Ga₄P₂AsSb in P3m1, trigonal, +1% [11̄00] uniaxial strain by r²SCAN => V/N 23 Å³ per atom
CuPtY₂ in Fm3̄m, cubic by mBEEF => V/N 21 Å³ per atom
MoZn2Al in P4/mmm by PET-OMAD-S (machine-learned potential) => V/N 14 Å³ per atom
ordered Mg₀.₂₅Cd₀.₇₅B₂ in P6/mmm, hexagonal by BEEF-vdW => V/N 11 Å³ per atom
Ta₂Si in P3̄m1, trigonal, (101̄0) in-plane biaxial strain of -1% by MACE-MPA-0 (machine-learned potential) => V/N 17 Å³ per atom
BaSrBiAsO6 in R3 by LDA => V/N 14 Å³ per atom
MoSi2-type Au2Al in I4/mmm, +0.8% uniaxial strain along [110] by GGA-PBEsol => V/N 16 Å³ per atom
InAcTe₂ in P2₁/m, monoclinic by LDA => V/N 32 Å³ per atom
InAl2N3 in Imm2, +1.2% biaxial strain in the (001) plane by PET-MAD-S 1.6 (machine-learned potential) => V/N 12 Å³ per atom
MgHgS2 in R-3m, +1% biaxial strain in the (0001) plane by r2SCAN+D3(BJ) => V/N 24 Å³ per atom
V2O3 in Immm by GGA-PBEsol => V/N 10 Å³ per atom [measured: V2O3 (R-3c): volume = 9.91 Å³/atom (diffraction)]
ZnCu₂Zr in Fm3̄m, cubic by WC => V/N 14 Å³ per atom [measured: volume = 14.75 Å³/atom (diffraction)]
Al₃InAs₂Sb₂ in R3m, rhombohedral by GGA-PBEsol => V/N 27 Å³ per atom
PbFe₂Ba₃O₉ in P3̄m1, trigonal by r²SCAN (remark: not the ground state) => V/N 13 Å³ per atom
Ru₂ScGeP in I4mm, tetragonal by LDA => V/N 15 Å³ per atom
ZnNa₂SiS₂Se₂ in Fmm2, orthorhombic, (010) in-plane biaxial strain of +2.4% by PET-OMAD-S (machine-learned potential) => V/N 25 Å³ per atom
MgTe in P4₂/mnm, tetragonal by optB88-vdW => V/N 35 Å³ per atom [measured: MgTe (P63mc): volume = 32.42 Å³/atom (diffraction)]
ordered Ag₂S₀.₅Se₀.₅ in P4mm, tetragonal by GGA-PBEsol => V/N 22 Å³ per atom
Ti₂Ge in I4/mcm, tetragonal by GGA-PBEsol => V/N 16 Å³ per atom
PtTi₂ in I4/mmm, tetragonal by HSE03 => V/N 16 Å³ per atom
ScPdCu in Cmcm by GGA-PBEsol => V/N 16 Å³ per atom
LuZr2N3 in I4/mmm by r²SCAN => V/N 12 Å³ per atom
HfZrPtSe6 in P3m1 by r2SCAN+D3(BJ) => V/N 24 Å³ per atom
zinc blende AlN, (001) in-plane biaxial strain of +1% by optB88-vdW => V/N 11 Å³ per atom [measured: unstrained AlN (P63mc): volume = 10.43 Å³/atom (diffraction)]
ordered Cu₃Al₀.₅Ga₀.₅ in P6̄m2, hexagonal by GGA-PBEsol => V/N 12 Å³ per atom
La2Ag2O5 in C2/m by r²SCAN => V/N 15 Å³ per atom
Ag₃K₃As₂ in R3̄m, rhombohedral by r2SCAN+D4 => V/N 27 Å³ per atom [measured: volume = 27.64 Å³/atom (diffraction)]
Ti4TaWAl6 in C2/m by HSE => V/N 16 Å³ per atom
Cu₂PtMg₃ in P4/mmm, tetragonal by HSE => V/N 16 Å³ per atom
SnRhIrHf in I4̄m2, tetragonal by GGA-PBEsol => V/N 17 Å³ per atom
HgSn₂Pb₂S₅ in Cm, monoclinic by HSE => V/N 26 Å³ per atom
Al₃P₂As in Imm2, orthorhombic, under 3 GPa pressure by r²SCAN => V/N 21 Å³ per atom